DFT results

compound & space group & experiment & method & volume [Å³/atom] \\
\hline
ScAlO3 & Pmc21 & ScAlO3 (Pnma): volume 9.30 Å³/atom (293 K, diffraction) & LDA & 9.8 \\